Simulation summary

Y<sub>3</sub>ScO<sub>6</sub> (No. 206) / r2SCAN meta-GGA / lattice thermal conductivity along the a axis at 300 K from the Boltzmann transport equation with r2SCAN: 8.88 W/(m K) / b-axis lattice thermal conductivity at 300 K from the Boltzmann transport equation with r2SCAN: 8.88 W/(m K) / κ<sub>L</sub>,c(300 K) from DFT (r2SCAN) + phonon BTE: 8.88 W/(m K) / r2SCAN BTE mean free path Λ<sub>50</sub> at 50% thermal conductivity accumulation at 300 K: 70.7 nm / mean κ<sub>lat</sub> at 300 K with no phonon–isotope scattering (r2SCAN phonon BTE): 8.89 W/(m K) / four-phonon (4ph) share of scattering among the phonons responsible for heat transport at 300 K from the Peierls–Boltzmann equation in r2SCAN: 2.1 %
sodium arsenide (Na<sub>3</sub>As) (No. 225), temperature: 600, bands: hse06, doping: 21 / Boltzmann transport at a constant relaxation time (r²SCAN's bands fitted to HSE06's, without spin-orbit coupling) / maximum p-type power factor at 600 K (τ = 10 fs): 77.8 μW/(cm K²) / peak thermoelectric power factor (PF) for holes along the most favourable axis at 600 K with a constant relaxation time of 10 fs: 77.8 μW/(cm K²) / thermoelectric power factor (PF) anisotropy ratio, best/worst axis, with hole doping optimised for the best axis (T = 600 K): 1.0
MoS2 (P63/mmc) / HSE06+D3 / ω<sub>max</sub>(Γ) in HSE06 without LO-TO splitting: 506 cm^-1 / relative contribution of the most intense peak to the total infrared intensity at the HSE06 level: 85 % / IR intensity of the strongest mode (HSE06): 60 km/mol per formula unit / volume-normalised total infrared band strength at the HSE06 level: 1.41 km/mol per Å³ / frequency ω of the mode with the highest IR intensity at the HSE06 level: 409 cm^-1; vs expt.: highest zone-centre phonon = 470 cm⁻¹ (300 K, infrared reflectivity)
BaCd2Sb2 (P63/mmc) / r2SCAN meta-GGA / modulus of rigidity (G): 18 GPa / E: 47 GPa
Li<sub>2</sub>ThS<sub>3</sub> (No. 12) / r2SCAN meta-GGA / magnetization M: 0.00 Bohr magnetons per atom
potassium lanthanum tungstate (KLaW<sub>2</sub>O<sub>8</sub>) (No. 82) / r2SCAN meta-GGA / atomic volume: 14.8 A^3/atom
LaSb<sub>2</sub>Te<sub>5</sub> (No. 129) / optB86b-vdW / atomic volume: 31.3 A^3/atom
CuZnO<sub>2</sub> (No. 5) / r²SCAN+U / heat of formation: -1.16 eV atom⁻¹
LiMgTiNbO6 (R3) / r²SCANh / atomic volume: 10.6 A^3/atom
Co<sub>3</sub>Pt (No. 139) / r2SCAN meta-GGA / maximum local magnetic moment: 2.12 μ_B / spontaneous magnetization: 1.50 T / modulus of the electron spin polarization P(E<sub>F</sub>): 70 % / lowest energy among non-FM spin configurations, referenced to FM: 156 meV per magnetic atom; vs expt.: Co3Pt (phase not stated): saturation magnetisation = 1.382 T
lead fluorobromide (PbBrF) (No. 62) / r2SCAN meta-GGA / calculated smallest direct gap: 4.04 eV
Nb<sub>12</sub>GaGe<sub>3</sub> (No. 202), (3 3 1) surface plane / r2SCAN meta-GGA / surface energy: 2.14 J/m^2
LiNdO<sub>2</sub> (No. 14) / r2SCAN meta-GGA / crystal density: 6.15 g/cm3 / energy relative to the most stable decomposition products: -9 meV atom⁻¹
Nb<sub>3</sub>V<sub>5</sub>O<sub>20</sub> (No. 75) / r²SCAN+U / ε<sub>∞</sub>: 5.17 / lowest optic-mode frequency ω<sub>opt</sub>,min: 64 cm^-1 / maximum phonon frequency ω<sub>max</sub> at Γ (with NAC): 1039 cm^-1 / largest principal refractive index: 2.39 / largest principal Born effective charge of V: 8.78 e
Cs2NaPd3IrTe6 (R-3m), temperature: 300, bands: hse06, carriers: holes, doping: 19 / strained cells' stresses (r²SCAN+rVV10) / longitudinal elastic constant c<sub>l</sub> (input to AMSET): 57 GPa
CsCuPTeSe<sub>2</sub> (No. 14) / r2SCAN meta-GGA / crystal density: 4.58 g/cm3 / energy relative to the most stable decomposition products: 16 meV atom⁻¹ / cohesive energy: 3.12 eV atom⁻¹
IrTe<sub>3</sub> (No. 204), (1 1 0) surface plane / r²SCAN+rVV10 / surface energy: 0.07 J/m^2
Mg3Cd5Sb8 (P1), (001) surface / r²SCAN+rVV10 / surface energy: 0.52 J/m^2
Sr<sub>2</sub>PtAs<sub>2</sub> (No. 36), temperature: 600, bands: hse06, carriers: holes, doping: 19 / AMSET without the carriers' screening of phonons (r²SCAN's bands fitted to HSE06's, with spin-orbit coupling) / AMSET hole drift mobility at T = 600 K: 10 cm²/(V s) / AMSET hole mobility along the second-best axis at 600 K: 8 cm²/(V s) / relative contribution of polar optical phonons to hole scattering in the pure crystal at 600 K: 96 % / inverse hole lifetime due to polar phonons in the impurity-free crystal at 600 K: 165.9 per ps / hole drift mobility μ computed using AMSET at a carrier density of 10¹⁹ cm⁻³ and 600 K: 10 cm²/(V s) / σ (p = 10¹⁹ cm⁻³, 600 K, AMSET): 16 S/cm
CuTeCl<sub>5</sub> (No. 85) / AMSET without the carriers' screening of phonons (r²SCAN's bands fitted to HSE06's, with spin-orbit coupling) / μ<sub>e</sub> (AMSET, 300 K): 14 cm²/(V s) / (S²σ)_max (n-type, T = 300 K, AMSET): 5.1 μW/(cm K²) / thermoelectric power from AMSET for 10¹⁹ electrons/cm³ at 300 K: -347 μV K⁻¹ / ZT at optimal n-type doping (T = 300 K, assumed κ<sub>L</sub>): 0.13 / AMSET electron mobility along the second-best axis at 300 K: 2 cm²/(V s) / intrinsic electron–polar-phonon scattering rate at 300 K: 207.1 per ps
NaLi<sub>3</sub>CuAgSb<sub>2</sub> (No. 25), (1 0 1) surface plane / r²SCAN+rVV10 (remark: may be polar) / surface energy: 0.59 J/m^2
Na<sub>2</sub>Sb<sub>5</sub>O<sub>12</sub> (No. 146) / r²SCAN, from the optical spectrum / ω<sub>p</sub>,intra: 0.62 eV
cubic AgIn<sub>5</sub>S<sub>8</sub>, temperature: 600, bands: hse06, carriers: holes, doping: 19 / r²SCAN's bands fitted to HSE06's (with spin-orbit coupling) / band gap used in the calculation (HSE06 with spin-orbit coupling): 0.95 eV
Li<sub>2</sub>BaSiTe<sub>4</sub> (No. 121) / r²SCAN+rVV10 / crystal density: 4.59 g/cm3 / energy relative to the most stable decomposition products: -16 meV atom⁻¹ / cohesive energy: 3.58 eV atom⁻¹
chalcopyrite zinc silicon nitride, carriers: holes / a model fitted to full electron-phonon transport (PBEsol, on bands fitted to HSE06's, with spin-orbit coupling) (remark: not converged) / maximum p-type power factor (direction-averaged, from a model fitted to full matrix elements): 26 μW/(cm K²)
FeAl<sub>2</sub>(PO<sub>4</sub>)<sub>3</sub> (No. 161) / r²SCAN+U / atomic volume: 11.0 A^3/atom
Cs<sub>2</sub>CdGeSe<sub>4</sub> (No. 29) / r²SCAN+rVV10 / modulus of rigidity (G): 10 GPa / E: 27 GPa
Sc<sub>2</sub>NbC<sub>2</sub>Se (No. 164), spin-orbit: if heavy / isotropic Eliashberg theory in r²SCAN / superconducting critical temperature T<sub>c</sub> from the isotropic Eliashberg equations: 1.3 K
BiScSe (No. 129) / r²SCAN+rVV10 / Drude plasma frequency for E ∥ a: 6.07 eV / ω<sub>p</sub>,b: 6.07 eV / ω<sub>p</sub>,c: 1.44 eV / maximum directional plasma frequency ω<sub>p</sub>,max: 6.07 eV
MgNb2N3 (P6322) / r2SCAN meta-GGA / modulus of rigidity (G): 202 GPa / E: 488 GPa
AgGeSbSe<sub>3</sub> (No. 14) / r²SCAN with the gap of HSE06, with independent particles / highest principal refractive index n<sub>max</sub> (1550 nm): 3.60
CuPdO<sub>2</sub> (No. 53), temperature: 300 / r²SCAN+U (remark: without scattering by spins) / lattice thermal conductivity along the most conductive direction at 300 K (BTE, r2SCAN+U): 63.00 W/(m K) / r2SCAN+U BTE mean phonon thermal conductivity at 300 K neglecting phonon-isotope scattering: 63.78 W/(m K) / r2SCAN+U phonon thermal conductivity in the a direction at 300 K from Boltzmann transport theory: 58.50 W/(m K) / r2SCAN+U phonon thermal conductivity in the b direction at 300 K from the Boltzmann transport equation: 58.40 W/(m K) / c-axis lattice thermal conductivity at 300 K from the Boltzmann transport equation with r2SCAN+U: 63.00 W/(m K)